Computed values

cubic potassium hexabromostannate, -1% equibiaxial strain in (110) | PET-MAD-S 1.6 (machine-learned potential) | volume 33 Å³ per atom
Cd2Zn3S4Se (space group R3m, no. 160) | Stillinger-Weber (force field) | volume 22 Å³ per atom
MnSnN2 (space group C2/m) | MACE-MPA-0 (machine-learned potential) | volume 12 Å³ per atom
TlGaSeTe (space group P-6m2, no. 187) | PET-OMat-S+D3(BJ) (machine-learned potential) | volume 30 Å³ per atom
Li4MgGeO4 (space group C2/m, no. 12), P = 2.5 GPa | PET-OMat-S (machine-learned potential) | volume 9 Å³ per atom
layered lithium cobalt oxide (space group R-3m, no. 166) | GGA-PBE | volume 8 Å³ per atom [experimental value: volume 8.06 Å³/atom (diffraction)]
ZrSnHf2Si4O16 (space group Immm, no. 71), -1.2% equibiaxial strain in (001) | r2SCAN+D3(BJ)-ATM | volume 10 Å³ per atom
Ti3NiSi4 (space group Pmc21, no. 26) | rSCAN | volume 14 Å³ per atom
SiGe (space group P3m1, no. 156), +1.5% equibiaxial strain in (11-20) | Tersoff (force field) | volume 22 Å³ per atom
LaInS3 (space group P3m1) | GGA-PBE | volume 28 Å³ per atom
CsScHf2O6 (space group Amm2, no. 38) | r²SCAN | volume 14 Å³ per atom
BaCuV2F11 (space group I4/m, no. 87) | PBE+U | volume 12 Å³ per atom
TiPdGe (space group P-62m, no. 189), -0.5% equibiaxial strain in (0001) | GGA-PBE | volume 16 Å³ per atom [experimental value: unstrained TiPdGe (P-62m): volume 15.52 Å³/atom (293 K, diffraction)]
Janus SnSSe (space group P3m1, no. 156) | PET-OMat-S+D3(BJ) (machine-learned potential) | volume 24 Å³ per atom
Si2GeN4 (space group P1, no. 1), +0.5% uniaxial deformation along [010] | PET-OMat-S (machine-learned potential) | volume 11 Å³ per atom
silica (space group C2/c, no. 15), -0.8% equibiaxial strain in (010) | MACE-MPA-0 (machine-learned potential) | volume 15 Å³ per atom [experimental value: unstrained SiO2 (C2/c): volume 17.22 Å³/atom (diffraction)]
InAlN2 (space group R-3m, no. 166) | GGA-PBEsol | volume 10 Å³ per atom
PbSrTa2O6 (space group P4/mmm, no. 123), +1.5% equibiaxial strain in (110) | GGA-PBEsol | volume 13 Å³ per atom
NaCl-type tin monosulfide, P = 2 GPa | LDA | volume 22 Å³ per atom [experimental value: SnS (Fm-3m) at ambient pressure: volume 24.39 Å³/atom (diffraction)]
wurtzite aluminum nitride (space group P63mc, no. 186) | PBE+D3(BJ) | volume 10 Å³ per atom [experimental value: volume 10.43 Å³/atom (diffraction)]
Y2AgGa (space group P4/mmm), at 3 GPa | GGA-PBEsol | volume 22 Å³ per atom
Ga6P5As (space group P3m1, no. 156), +2% equibiaxial strain in (0001) | GGA-PBE | volume 22 Å³ per atom
Ti2SSe3 (space group P3m1, no. 156) | PBE+D3(BJ) | volume 20 Å³ per atom
CrB (space group Cmcm), -0.8% biaxial strain in the (001) plane | SevenNet-l3i5 (machine-learned potential) | volume 8 Å³ per atom [experimental value: unstrained CrB (Cmcm): volume 8.55 Å³/atom (diffraction)]